Simulation summary

| Crystal | Symmetry | Case | Method | Remark | Result | lab value |
|---|---|---|---|---|---|---|
| CaCd3F4Cl4 | #6 | - | SevenNet-0+D3(BJ) (machine-learned potential) | - | V/N 20 Å³ per atom | - |
| Ni2Te | Cmcm | +0.5% biaxial strain in the (010) plane | hybrid DFT (HSE06) | - | calculated E_gap 0.0 eV | - |
| Pt3TeS4Se | #146 | - | rVV10 | - | V/N 21 Å³ per atom | - |
| In4SiGe3P4 | #8 | - | DFT (r2SCAN) | - | hole conductivity effective mass (directional harmonic mean) 0.132 m_e | - |
| Cr6ZnSi | #123 | - | DFT-LDA | doubtful | V/N 11 Å³ per atom | - |
| L21 MnFe2Si | - | +0.75% uniaxial strain along [001] | hybrid DFT (HSE06) | - | magnetic moment 2.2 μB per atom | unstrained MnFe2Si (Fm-3m): saturation moment per atom 0.55 μB (polycrystal, 3 K, vibrating sample magnetometry) |
| Ti3Co2Cu | #164 | - | PET-OMat-S (machine-learned potential) | - | C44 36.77 GPa; Hill-averaged Poisson ratio 0.380; speed of sound (longitudinal, polycrystalline) 5.519 km/s; aggregate shear-wave velocity VS 2.426 km/s; Debye characteristic temperature from elastic data 342.0 K | - |
| filled beta-cristobalite-type CsTaN2 | Fd-3m | - | DFT-LDA | - | frequency of the lowest Γ-point optical mode (negative values denote imaginary frequencies) -133.0 1/cm | - |
| delafossite YCuO2 | R-3m | +1% biaxial strain in the (11-20) plane | r2SCAN+SOC | - | energy relative to the unstrained structure 2.504 meV atom⁻¹; direction-averaged in-plane stress σip (positive for tension) 2.601 GPa | - |
| MgBePN3 | #8 | - | DFT (r2SCAN) | - | mean interatomic distance between magnesium and its 4 nearest neighbouring atoms 2.003 Å; mean interatomic distance between beryllium and its 4 nearest neighbouring atoms 1.872 Å | - |
| Ta | Im-3m | -1.2% uniaxial strain along [111] | r2SCAN+SOC | - | N(E) within ~0.2 eV of EF 1.307 states/eV per atom; average vF 5.936 10⁵ m/s; direction-averaged ωp 8.722 eV; intraband plasma energy for polarisation parallel to the basal plane 8.711 eV; c-axis unscreened plasma energy 8.744 eV; orientation-averaged ρλ product 4.344 10⁻¹⁶ Ω m² | unstrained Ta (Im-3m): plasma energy 7.2 eV (295 K, Drude fit) |
| scandium iodide | #148 | -1.5% biaxial strain in the (0001) plane | r2SCAN+D3(BJ) | - | frequency of the lowest Γ-point optical mode (negative values denote imaginary frequencies) 46.08 1/cm | - |